Computed values

MACE-MPA-0 (machine-learned potential) gives Se (C2/m) (at 6 GPa) (remark: doubtful: it relaxed to a cell whose proportions differ from the given one's by over 8%) a volume of 22 Å³/atom. Experiment gives Se (P21/c) at ambient pressure a volume of 30.28 Å³/atom (diffraction).
r²SCAN predicts that Hf2NbTi2C5 (R3m) (+1.5% biaxial strain in the (0001) plane) has a density of states within about 0.2 eV of the Fermi level of 0.217 states/eV per atom, an energy relative to the unstrained cell of 9.052 meV/atom and a mean in-plane stress, positive in tension of 8.424 GPa.
r²SCAN gives rutile-type ferrous fluoride (biaxial ε_∥ = -1%, (001) plane) (remark: doubtful) a mean distance to the nearest neighbour of 1.965 Å.
rSCAN gives hexagonal CaAgGe (P-62m, #189) a volume of 21 Å³/atom.
r²SCAN gives MnCo2Pd (P4mm) a density of states within about 0.2 eV of the Fermi level of 0.584 states/eV per atom, a mean Fermi velocity of 3.601 10⁵ m/s, a spin polarisation near the Fermi level of -50.57 % and a largest spin moment on one atom of 3.712 μB.
r²SCAN+D3(BJ) predicts that PtPdTe2S2 (Pm) (-0.8% biaxial strain in the (001) plane) has a volume of 21 Å³/atom.
GGA-PBE predicts that hexagonal manganese diboride (P6/mmm, #191) (remark: not the ground state) has a density of states within about 0.2 eV of the Fermi level of 0.319 states/eV per atom, a mean Fermi velocity of 4.769 10⁵ m/s, a spin polarisation near the Fermi level of 0.79 %, a shear modulus (Hill average) of 173.9 GPa, a Young's modulus (Hill average) of 427.7 GPa and an elastic constant C11 of 616.1 GPa.
PBE+D3(BJ) predicts that Sn4S5Te3 (Cm) (+3% biaxial strain in the (100) plane, other dimensions held) has a density of states within about 0.4 eV of the Fermi level of 0.221 states/eV per atom, an energy relative to the unstrained cell of 16.35 meV/atom and a mean in-plane stress, positive in tension of 3.170 GPa.
SevenNet-0 (machine-learned potential) gives trigonal lutetium trifluoride (P-3m1, #164) (under uniaxial strain of -2.4% in the [0001] direction) a volume of 13 Å³/atom.
MACE-MPA-0 (machine-learned potential) predicts that monoclinic HfCoNi₂Si₄ (Pm, #6) (under uniaxial strain of +1% in the [100] direction) has an energy relative to the unstrained cell of 0.433 meV/atom and a uniaxial stress, positive in tension of 1.058 GPa.
GGA-PBE predicts that hexagonal TbFeAl₂B₃ (P6₃mc, #186) has a volume of 14 Å³/atom.
LDA predicts that rock-salt SrO (Fm-3m) has an energy of formation of -3.1 eV/atom. When it is measured, the formation enthalpy is -592 kJ/mol, or -3.068 eV/atom (298 K, Kubaschewski thermochemical tables).
GGA-PBE predicts that tetragonal TiHfCN (P4/mmm, #123) (biaxial ε_∥ = +1.5%, (001) plane) has a lattice constant a of 3.185 Å, a lattice constant c of 4.466 Å, a density of 9.252 g/cm³, a mean distance to the nearest neighbour of 2.233 Å, a shortest distance from Ti to its first shell of neighbours of 2.233 Å and a longest distance from Ti to its first shell of neighbours of 2.252 Å.
GGA-PBE gives Ta2Nb2CN3 (P-6m2) (+1.6% biaxial strain in the (0001) plane, other dimensions held) (remark: doubtful) a density of states within about 0.2 eV of the Fermi level of 0.403 states/eV per atom and an energy relative to the unstrained cell of 10.78 meV/atom.
vdW-DF gives Al2SeS (P-6m2) a hole mass (harmonic mean over directions) of 0.666 m_e.
r²SCAN gives orthorhombic AuAg₂Bi₂ (Cmce, #64) (biaxial ε_∥ = -2.4%, (100) plane) a longest distance from Ag to its first shell of neighbours of 3.055 Å and a strain normal to the (100) plane of 2.427 %.